First-principles data

| compound | symmetry | case | method | remark | result | observed |
|---|---|---|---|---|---|---|
| MnFeAl2 | P4/mmm | - | DFT-PBE | - | average DOS within approximately ±0.2 eV of the Fermi level 0.771 states/eV per atom; average Fermi velocity 2.706 10⁵ m/s; electron spin polarization in an energy window around EF -60.48 %; largest single-site spin moment (m_max) 2.246 μ_B | - |
| Hf2TiNb2N5 | Immm | +0.75% biaxial strain in the (010) plane | LDA (VWN) | - | average DOS within approximately ±0.2 eV of the Fermi level 0.436 states/eV per atom | - |
| Pd2InSb | Pmma | -1% biaxial strain in the (010) plane | DFT-PBEsol | - | average DOS within approximately ±0.2 eV of the Fermi level 0.436 states/eV per atom | - |
| ZrTiSi2 | Pmmn | at 12 GPa | DFT (LDA) | - | average DOS within approximately ±0.2 eV of the Fermi level 0.365 states/eV per atom | - |
| WAsI | P-6m2 | - | DFT (LDA) | - | average DOS within approximately ±0.2 eV of the Fermi level 0.773 states/eV per atom | - |
| Mn3Pt3Ni2 | P4mm | - | DFT (LDA) | not the ground state | average DOS within approximately ±0.2 eV of the Fermi level 1.374 states/eV per atom; electron spin polarization in an energy window around EF -2.46 %; largest single-site spin moment (m_max) 2.821 μ_B | - |
| PtZnSeTe | P4/mmm | - | DFT-PBEsol | - | average DOS within approximately ±0.2 eV of the Fermi level 0.341 states/eV per atom; average Fermi velocity 9.540 10⁵ m/s | - |
| LiYAuP2 | Pmmm | - | LAK | - | average DOS within approximately ±0.2 eV of the Fermi level 0.361 states/eV per atom | - |
| indium monosulfide | P6_3/mmc | starting model isostructural with NiAs | optB86b-vdW | - | average DOS within approximately ±0.2 eV of the Fermi level 0.344 states/eV per atom; average Fermi velocity 7.103 10⁵ m/s; relative total energy (P63/mmc phase taken as zero) 105.2 meV per atom | - |
| ordered PtNiGe0.5Si1.5 | Pm | - | DFT-r2SCAN | - | average DOS within approximately ±0.2 eV of the Fermi level 0.321 states/eV per atom | - |
| ZrNbIr2 | Amm2 | - | DFT-PBEsol | - | average DOS within approximately ±0.2 eV of the Fermi level 0.705 states/eV per atom; average Fermi velocity 3.619 10⁵ m/s | - |
| zinc arsenide | Pn-3m | - | DFT-PBE | - | average DOS within approximately ±0.2 eV of the Fermi level 0.184 states/eV per atom | - |
| ZrWSiN | R3m | under 20 GPa | DFT (LDA) | - | average DOS within approximately ±0.2 eV of the Fermi level 0.561 states/eV per atom; average Fermi velocity 3.959 10⁵ m/s | - |
| AlMo | P3m1 | - | TPSS | - | average DOS within approximately ±0.2 eV of the Fermi level 0.886 states/eV per atom | - |
| GeGa2Te4 | R-3m | +3% axial strain along [0001] at fixed cross-section | r2SCAN+rVV10 | - | average DOS within approximately ±0.2 eV of the Fermi level 0.330 states/eV per atom | - |
| Fe3N | P6322 | - | DFT-PBE | - | average DOS within approximately ±0.2 eV of the Fermi level 0.767 states/eV per atom; electron spin polarization in an energy window around EF -48.21 %; largest single-site spin moment (m_max) 2.109 μ_B | ordered moment = 2 μB (powder, for Fe, SQUID magnetometry) |
| ordered Ta0.5Nb0.5Si0.75Ge0.25 | Pm | +1.5% biaxial strain parallel to (001) | WC | - | average DOS within approximately ±0.2 eV of the Fermi level 0.455 states/eV per atom | - |
| Mn2CoPd | P4/mmm | - | DFT (LDA) | - | average DOS within approximately ±0.2 eV of the Fermi level 0.660 states/eV per atom; average Fermi velocity 2.981 10⁵ m/s; largest single-site spin moment (m_max) 3.382 μ_B | - |
| VZrSe4 | - | atomically thin sheet | DFT-PBE | - | average DOS within approximately ±0.2 eV of the Fermi level 0.502 states/eV per atom; electron spin polarization in an energy window around EF 82.00 %; largest single-site spin moment (m_max) 1.233 μ_B | - |
| FeSe | P63/mmc | at 3 GPa | WC | - | average DOS within approximately ±0.2 eV of the Fermi level 1.040 states/eV per atom; average Fermi velocity 3.139 10⁵ m/s; electron spin polarization in an energy window around EF -43.96 %; largest single-site spin moment (m_max) 2.425 μ_B | - |
| CdHgAsCl | P3m1 | under 1.5 GPa | DFT-r2SCAN | - | average DOS within approximately ±0.2 eV of the Fermi level 0.139 states/eV per atom | - |
| Ca3In | Fm-3m | - | DFT (LDA) | - | average DOS within approximately ±0.2 eV of the Fermi level 0.701 states/eV per atom; average Fermi velocity 3.823 10⁵ m/s | - |
| RhNiCu | I4mm | - | DFT-PBEsol | - | average DOS within approximately ±0.2 eV of the Fermi level 1.340 states/eV per atom; average Fermi velocity 2.637 10⁵ m/s; electron spin polarization in an energy window around EF -35.87 %; largest single-site spin moment (m_max) 0.644 μ_B | - |
| ordered TiS1.5Se0.5 | P3m1 | -2.4% biaxial strain parallel to (0001) | PBE+D3(BJ) | - | average DOS within approximately ±0.2 eV of the Fermi level 0.288 states/eV per atom; strain energy per atom 11.47 meV per atom; average in-plane stress (tensile positive) -3.943 GPa | - |
| TlCu4Se3 | P4/mmm | - | DFT (LDA) | - | average DOS within approximately ±0.2 eV of the Fermi level 0.311 states/eV per atom | - |
| ordered Sn0.5Ge0.5Pb3 | P-42m | +0.75% biaxial strain parallel to (001) | DFT-PBE | - | average DOS within approximately ±0.2 eV of the Fermi level 0.285 states/eV per atom; strain energy per atom 0.457 meV per atom; average in-plane stress (tensile positive) 0.203 GPa | - |
| Hf2Ag | I4/mmm | - | DFT-PBEsol | - | average DOS within approximately ±0.2 eV of the Fermi level 0.416 states/eV per atom; average Fermi velocity 4.700 10⁵ m/s | - |
| TiVGeSi3 | C2 | -2.4% [100] uniaxial strain | DFT-PBE | - | average DOS within approximately ±0.2 eV of the Fermi level 0.371 states/eV per atom; strain energy per atom 7.994 meV per atom; tension-positive uniaxial stress -7.551 GPa | - |
| PtAu3Sn4 | P2/m | - | DFT-PBEsol | - | average DOS within approximately ±0.2 eV of the Fermi level 0.345 states/eV per atom | - |
| rocksalt scandium mononitride | Fm-3m | under 5 GPa | DFT-PBEsol | - | average DOS within approximately ±0.2 eV of the Fermi level 0.033 states/eV per atom | - |
| VFeCoGe | F-43m | -2.25% [111] uniaxial strain | LAK | doubtful | average DOS within approximately ±0.2 eV of the Fermi level 0.292 states/eV per atom; average Fermi velocity 2.199 10⁵ m/s; electron spin polarization in an energy window around EF 39.83 %; largest single-site spin moment (m_max) 1.394 μ_B | - |
| LuNbS4 | I-4m2 | under 3 GPa | DFT (LDA) | doubtful | average DOS within approximately ±0.2 eV of the Fermi level 0.161 states/eV per atom | - |